Calculated properties

Formula  Symmetry  Functional  Remark  Volume [Å³/atom]  experiment
tetragonal AgZr2  I4/mmm  RPBE  -  22.1  volume = 21.08 Å³/atom (diffraction)
C15 Pt2La  Fd-3m  PBEsol  -  19.4  volume = 19.58 Å³/atom (diffraction)
cubic AgY  Pm-3m  rVV10  -  24.4  volume = 23.70 Å³/atom (diffraction)
CsCl-type thallium(I) iodide  Pm-3m  OFR2  -  36.1  volume = 36.99 Å³/atom (diffraction)
zincochromite (zinc chromite)  -  r2SCAN+D3  -  10.2  volume = 10.32 Å³/atom (298 K, diffraction)
GdPd  Cmcm  revPBE+D3  -  21.7  volume = 22.41 Å³/atom (diffraction)
rhombohedral gallium trifluoride  R-3c  HSE06  -  12.2  volume = 11.77 Å³/atom (293 K, diffraction)
argyrodite (Ag8GeS6)  -  OFR2  it relaxed far from the starting structure  19.5  volume = 19.99 Å³/atom (diffraction)
orthorhombic chromous chloride  Pnnm  PBE  -  25.7  volume = 23.00 Å³/atom (diffraction)
diamond cubic silicon  -  PBEsol  -  20.1  volume = 20.02 Å³/atom (300 K, diffraction)
orthorhombic sodium ferrite  Pna2_1  r2SCAN+D3  -  13.3  volume = 13.60 Å³/atom (diffraction)
SrB4O7  Pmn21  MACE-MPA-0 (a learned potential that was trained on PBE), at its own relaxed structure and not DFT's  -  8.7  volume = 8.37 Å³/atom (diffraction)
cubic Laves phase Ir2Lu  -  MS2  -  17.1  volume = 17.18 Å³/atom (diffraction)
Ti5Si3  P63/mcm  OFR2  -  15.1  volume = 15.57 Å³/atom (diffraction)
Heusler GaMnRu2  Fm-3m  r2SCAN+D4  -  13.1  -
tetragonal Rh2GdSi2  I4/mmm  HSE06+D3  -  15.6  -